DFT results

MACE-MPA-0+D3(BJ) (machine-learned potential) gives trigonal CdHgTe2 (space group No. 156) a volume per atom of 35.2 Å^3/atom.
When unstrained Fe0.5Ni0.5 (alloy, Fm-3m) is measured, the saturation moment per atom is 1.65 μB (magnetisation). DFT (PBEsol) gives orthorhombic FeNi (space group No. 69) (under uniaxial strain of -1% in the [100] direction) a magnetic moment per atom of 1.56 μB per atom.
DFT (PBE) gives CoPt3GeSi3 (space group Pm) (+0.75% uniaxial strain along [100]) a volume per atom of 14.8 Å^3/atom.
MACE-MPA-0 (machine-learned potential) gives cubic LaO (space group No. 225) (in the CeO lattice) an arithmetic mean of the Voigt and Reuss shear moduli of 73.88 GPa, an E_Hill of 201.3 GPa, a c11 of 395.1 GPa, a c12 of 168.2 GPa, a c44 of 55.08 GPa and a polycrystalline Poisson's ratio ν (Hill average) of 0.362.
Experiment gives O2Si (P42/mnm) an optical gap of 8.75 eV (single crystal, 290 K, optical absorption threshold). PBE0@PBE gives stishovite (O2Si) (space group No. 136) a theoretical minimum vertical band gap of 8.261 eV.
DFT (PBEsol) predicts that Sc3In3AlN7 (space group Cm) (+1% biaxial strain in the (001) plane) has a theoretical band gap E_g of 1.32 eV.
revPBE gives orthorhombic O4TaW (space group No. 65) a softest optical mode frequency at q = 0 (negative if unstable) of 120.3 1/cm.
MACE-MPA-0+D3(BJ) (machine-learned potential) gives trigonal Al2AsP (space group No. 156) ((0001) biaxial strain, ε = +1.5%) a volume per atom of 21.8 Å^3/atom.
As measured, CuI (F-43m) has a band gap of 3.12 eV (γ, zincblende, 0 K, direct). GW (G0W0 from PBE) gives zinc-blende CuI a theoretical band gap E_g of 1.72 eV.
hybrid DFT (HSE06) gives trigonal In4O7V2 (space group No. 164) a theoretical band gap E_g of 1.26 eV.
GLLB-SC gives CdHg5Te6 (space group C2) (+3% biaxial strain in the (001) plane, other dimensions held) a theoretical minimum vertical band gap of 1.345 eV.
rev-vdW-DF2 predicts that a two-dimensional crystal of Se4Te2Ti3 has an average nearest-neighbor distance of 2.600 Å, a vertical distance between the top and bottom atoms of 15.99 Å, a cell parameter a of 3.588 Å and an average Ti-site bond length (6 nearest neighbors) of 2.629 Å.
DFT (PBE) gives monoclinic PtS4Zr (space group No. 10) (under uniaxial strain of -3% in the [010] direction) a theoretical band gap E_g of 0.66 eV.
DFT (PBEsol) predicts that tetragonal C3NiP4 (space group No. 121) has a volume per atom of 11.2 Å^3/atom.
PBE+U predicts that LaYNi2O6 (space group Pmc21) has a largest local spin magnetic moment μ_spin of 1.420 μB.
DFT (r2SCAN) gives cubic CdF3Rb (space group No. 221) ((110) biaxial strain, ε = -1.5%) a theoretical minimum vertical band gap of 5.093 eV.